Within r2SCAN+rVV10, tetragonal CaCu₂GeS₄ (space group I4̄2m, tetragonal) is found to have a formation energy from the elements of -0.93 eV/atom. Sn at the P position (Sn_P) in tetragonal AgO₄PZn (space group I4̄, tetragonal) (1 in 5) was studied in r2SCAN, where its total magnetic moment per cell equals 1 Bohr magnetons and its maximum site-projected spin moment equals 0.127 Bohr magnetons. the (101̄0) trigonal BaFeH₈Mg₂ surface (space group P3̄m1, trigonal) (7.8 Å film) was studied in rMGGAC, where its electron affinity χ equals 1.90 eV. Within HSE06, Ga at the In position (Ga_In) in trigonal BiGe₂InTe₅ (space group P3m1, trigonal) (1 in 4) is found to have a DOS within ~0.4 eV of EF of 0.216 states/eV per atom. Within r2SCAN, the (101̄1) rhombohedral Ag₆Pt₇ surface (space group R3̄m, rhombohedral) (4.5 Å film) is found to have a DOS within ~0.2 eV of EF of 0.882 states/eV per atom. Experiment gives undoped CdCu2S4Si (Pmn21) a band gap of 2.52 eV (powder, UV/Vis/NIR diffuse reflectance). Within HSE06, Zr at the Cd position (Zr_Cd) in wurtzite-stannite CdCu₂S₄Si (1 in 4) is found to have a calculated widest DOS gap near the Fermi level EF of 1.998 eV and a calculated energy of the lowest unoccupied state relative to the highest occupied state of 0.428 eV. Within r2SCAN, the (100) tetragonal AgCl₅K₄ surface (space group I4, tetragonal) (4.8 Å film) is found to have an electron affinity χ of 1.77 eV. Within HSEsol, Na3HF2 (space group P-3m1) is found to have a volume of 12.5 Å³ per atom. Within SCAN+rVV10, orthorhombic Br₅ClCsIrRb (space group Imm2, orthorhombic) is found to have a magnetization M of 0.11 μB per atom. Within r2SCAN+D3(BJ)-ATM, the (001) tetragonal Cl₂F₂Fr₂Hg surface (space group I4/mmm, tetragonal) (8.0 Å film) is found to have a calculated lowest direct bandgap of 4.018 eV. Within r2SCAN, the (001) monoclinic Pt₅Rh₂ surface (space group C2/m, monoclinic) (18.2 Å film) is found to have an E_vac − EF of 5.29 eV. Within HSE06, rhombohedral Au₄GaSc₂Zn (space group R3̄m, rhombohedral) (remark: doubtful: it includes the strain energy of another functional's geometry) is found to have a formation energy from the elements of -0.65 eV/atom.